As measured, K2CN2 (C2/m) has a = 5.788, b = 5.703, c = 5.786 Å (powder X-ray diffraction, on the paper's own axes). At the HSE level, K2CN2 (C2/m) shows an a-axis length of 5.791 Å, a lattice constant b of 5.733 Å, a lattice constant c of 5.830 Å, a density ρ of 2.148 g/cc, an average nearest-neighbor distance ⟨dNN⟩ of 1.853 Å and a conventional unit cell angle β of 109.3 deg. At the r²SCAN level, an Al-for-In substitution in Ca2Au3InGa4 (P-4m2) (1 in 4) shows an a-axis length of 4.286 Å, a lattice constant c of 11.19 Å, a ⟨d⟩ from the doped site to its 8 NNs of 2.785 Å and a relative change in volume per atom of -1.066 %. According to r²SCAN, Pt3Sb2 (Ibam) has an a-axis length of 6.538 Å, a lattice constant b of 11.01 Å, a lattice constant c of 5.362 Å, a density ρ of 14.26 g/cc, an average nearest-neighbor distance ⟨dNN⟩ of 2.606 Å and a shortest interatomic distance of 2.590 Å. At the r²SCAN level, a Sn-for-Sc substitution (site 2 of 3) in Sc3InN4 (Pmmn) (1 in 12) shows an a-axis length of 3.216 Å, a lattice constant b of 4.533 Å, a lattice constant c of 12.87 Å, a ⟨d⟩ from the doped site to its 6 NNs of 2.240 Å and a relative change in volume per atom of 0.300 %. At the r²SCAN level, a Rb-for-Cs substitution in CsK2Au3Sb2 (R-3m) (1 in 4) shows an a-axis length of 6.400 Å, a lattice constant c of 21.86 Å, a ⟨d⟩ from the doped site to its 18 NNs of 4.093 Å and a relative change in volume per atom of -0.795 %. At the r²SCAN level, a Pb-for-vanadium substitution in corundum-type V2O3 (1 in 16) shows an a-axis length of 5.066 Å, a lattice constant c of 13.91 Å, a ⟨d⟩ from the doped site to its 6 NNs of 2.404 Å and a relative change in volume per atom of 3.031 %. According to HSE, a Pb-for-Y substitution in YAlN2 (Pna2_1) (1 in 8) has an a-axis length of 5.926 Å, a lattice constant b of 6.989 Å, a lattice constant c of 5.300 Å, a ⟨d⟩ from the doped site to its 4 NNs of 2.362 Å and a relative change in volume per atom of 0.585 %. At the r²SCAN level, a Bi-for-Ti substitution (site 3 of 3) in Hf2ZrTi3N6 (Cm) (16.7% Bi) shows an a-axis length of 13.89 Å, a lattice constant b of 3.189 Å, a lattice constant c of 6.339 Å, a ⟨d⟩ from the doped site to its 6 NNs of 2.371 Å and a relative change in volume per atom of 5.689 %.